{"formula": "Ge2SeTe", "sg": "P3m1", "case": "Bi substituting for Ge (site 6 of 6), 1 in 18", "xc": "DFT-r2SCAN", "lattice parameter a [Å]": 4.061, "c-axis length [Å]": 21.87, "mean dopant–neighbour distance over the 6 closest atoms [Å]": 3.088, "relative change in mean atomic volume [%]": 1.280}
{"formula": "B1 PbS", "xc": "DFT-PBE", "remark": "doubtful: it includes the strain energy of another functional's geometry", "E_form [eV/atom]": -0.54, "observed": "formation enthalpy -98 kJ/mol (rock-salt)"}
{"formula": "Sn4S5Se3", "sg": "R3m", "xc": "HSE06+D3(BJ)", "calculated largest energy gap near the Fermi level [eV]": 1.402, "calculated occupied-unoccupied gap [eV]": 1.402, "observed": "SnS1.25Se0.75 (alloy, P-3m1): optical gap 1.71 eV (300 K, piezoreflectance)"}
{"formula": "monoclinic ordered Sn0.5Ge0.5SSe", "sg": "#6", "xc": "PBE+D3(BJ)", "remark": "doubtful: the gap is so narrow that the bands may be inverted", "effective mass of electrons [m₀]": 0.40}
{"formula": "monoclinic potassium thallium bismuth sulfide (KTl2Bi3S6)", "sg": "#12", "xc": "LAK", "remark": "doubtful: it includes the strain energy of another functional's geometry", "alloy formation enthalpy from the R-3m parent compounds TlBiS2 and KBiS2 [meV/atom]": -1.859}
{"formula": "trigonal CGe5Si2", "sg": "#156", "case": "(11-20)-oriented surface, 5.6-Å-thick slab", "xc": "DFT (LDA)", "remark": "doubtful", "near-Fermi-level density of states (DOS, window half-width ≈ 0.2 eV) [states/eV per atom]": 0.228}
{"formula": "orthorhombic Al3AsIn3Sb5", "sg": "#25", "xc": "DFT-r2SCAN", "calculated largest energy gap near the Fermi level [eV]": 0.780, "calculated occupied-unoccupied gap [eV]": 0.780}
{"formula": "monoclinic ordered Mg0.25Cd0.25Zn0.5O", "sg": "#8", "xc": "MACE-MPA-0 (machine-learned potential)", "bulk modulus K [GPa]": 106}